DFT results

ScPb2NbO6 (space group Pmm2), +1.6% uniaxial strain along [010] by DFT-r2SCAN (remark: doubtful) => electron effective mass 1.05 m_e
BaSrHfZrO₆ (space group Pmmm), +0.5% uniaxial strain parallel to [001] by DFT-r2SCAN => electron effective mass 0.51 m_e
lithium hexafluorostannate (space group P3̄1m), -0.5% uniaxial strain parallel to [112̄0] by DFT-r2SCAN => lowest optical phonon at the zone centre (negative if imaginary) 176.8 cm⁻¹, mean electronic relative permittivity 2.172, long-wavelength refractive index (mean over directions) 1.474
PdCu₂AuSn₂ (space group I4mm) by DFT-PBEsol => density 10.88 g/cm³, mean distance to the nearest neighbour 2.649 Å, lattice constant a 3.940 Å, lattice constant c 13.14 Å, mean distance from the Pd site to its 9 nearest neighbours 2.702 Å
MgCd₃S₂Se₂ (space group Amm2), (010) biaxial strain, ε = -1.2% by revPBE+D3(BJ) => hole mass (harmonic mean over directions) 0.330 m_e
TaNbO₅ (space group Pm), (001) biaxial strain, ε = +0.8% by DFT-PBE => theoretical smallest direct gap 2.179 eV
AgCuBr₂ (space group R3m) by revPBE => electron effective mass 0.22 m_e
RbLiTaNbO₆ (space group R3m) by DFT-r2SCAN => volume 12.9 Å³/atom
NbW4 (space group C2/m) by MS2 => density of states within about 0.2 eV of the Fermi level 0.389 states/eV per atom
Ge₂As₂Te₅ (space group P3̄m1), P3̄m1 configuration, 0% heteroatomic pairs by rev-vdW-DF2 => volume 27.1 Å³/atom
Ca₃Zr₃In₂C₂ (space group P4̄m2) by revTPSS => density of states within about 0.2 eV of the Fermi level 0.350 states/eV per atom
delafossite PdCoO₂ (space group R3̄m) by DFT-PBE (remark: doubtful) => density of states within about 0.2 eV of the Fermi level 0.153 states/eV per atom, mean Fermi velocity 5.402 10⁵ m/s
Li₂AgPb (space group F4̄3m) by DFT-r2SCAN => bulk modulus 46 GPa
ScHO2 (space group Cmc21), at 2 GPa by r2SCAN+D3(BJ) => volume 10.2 Å³/atom
ordered CrP₀.₅As₀.₅ (space group Pmn2₁), +3% uniaxial strain parallel to [010] by MACE-MPA-0 (machine-learned potential) => energy relative to the unstrained cell 6.810 meV/atom, uniaxial stress, positive in tension 5.257 GPa
ordered GaP₀.₇₅As₀.₂₅ (space group P4̄m2), (001) biaxial strain, ε = -2.4% by PBE+D3 => lowest optical phonon at the zone centre (negative if imaginary) 69.11 cm⁻¹
ReMoN₂O₂ (space group Pc), at p = 2 GPa by DFT-r2SCAN => density of states within about 0.4 eV of the Fermi level 0.297 states/eV per atom
WTeMo₂O₁₂ (space group P4), (100) biaxial strain, ε = -0.75% by PET-OMat-S (machine-learned potential) => volume 13.5 Å³/atom
Pt₃Fe (space group Cmmm), (001) biaxial strain, ε = +3% by DFT-PBEsol => longest distance from Fe to its first shell of neighbours 2.798 Å, strain normal to the (001) plane -2.027 %
In5AlN4P2 (space group Cm) by DFT-PBE => formation energy -0.06 eV/atom
FeIr₂Ni (space group P6̄m2) by DFT-PBEsol (remark: doubtful) => density of states within about 0.2 eV of the Fermi level 1.070 states/eV per atom
wurtzite InN (space group P63mc) by PBEsol+D3(BJ) (remark: without LO-TO splitting) => highest zone-center phonon 580 cm-1 [measured: InN (F-43m): highest zone-centre phonon 457 cm⁻¹ (film, Raman scattering)]
Ti3MoN2 (space group Imm2), -1% biaxial strain in the (100) plane by DFT-r2SCAN => longest distance from Ti to its first shell of neighbours 2.109 Å, strain normal to the (100) plane 0.984 %
germanium monosulfide, 2D sheet, +2.4% in-plane uniaxial strain perpendicular to the shortest lattice vector by DFT-PBEsol (remark: doubtful) => lattice constant b 4.129 Å
CoNiGeSi (space group P21), +1% uniaxial strain along [010] by DFT-PBEsol => density of states within about 0.2 eV of the Fermi level 0.451 states/eV per atom, energy relative to the unstrained cell 0.731 meV/atom, uniaxial stress, positive in tension 1.868 GPa
zinc-blende InP (space group F-43m), +2% biaxial strain in the (001) plane by GW (G0W0@PBEsol) => theoretical band gap 0.93 eV [measured: unstrained InP (F-43m): band gap 1.35 eV (300 K)]
Ti₅Pt₃Si₈ (space group Pm) by PET-OMAD-S (machine-learned potential) => volume 14.4 Å³/atom
GaAlNP (space group Pmm2), -1.5% uniaxial strain parallel to [100] by DFT-PBEsol => longest distance from Al to its first shell of neighbours 1.948 Å, mean transverse strain 0.459 %
Zr₃GeO₈ (space group I4̄2m) by DFT-PBEsol => lattice constant a 5.003 Å, lattice constant c 10.43 Å, density 6.035 g/cm³, mean distance to the nearest neighbour 1.946 Å, shortest distance from O to its first shell of neighbours 1.785 Å, longest distance from O to its first shell of neighbours 2.164 Å [measured: a = 5.005, c = 10.452 Å (diffraction)]
Cd3SeTe2 (space group P3m1), on the lattice of Hg3SeTe2 by DFT-PBEsol => elastic constant C33 68.60 GPa, elastic constant C44 12.68 GPa, Poisson's ratio (Hill average) 0.341, longitudinal speed of sound in a polycrystal 3.255 km/s, transverse speed of sound in a polycrystal 1.600 km/s, elastic Debye temperature 167.5 K
ordered Al₀.₂₅In₀.₇₅N (space group P4̄3m) by LAK (remark: doubtful) => hole mass (harmonic mean over directions) 1.411 m_e
SrTiO₂Se (space group Pmm2) by SevenNet-0 (machine-learned potential) (remark: doubtful: it relaxed to a cell whose proportions differ from the given one's by over 8%; without LO-TO splitting) => highest zone-center phonon 794 cm-1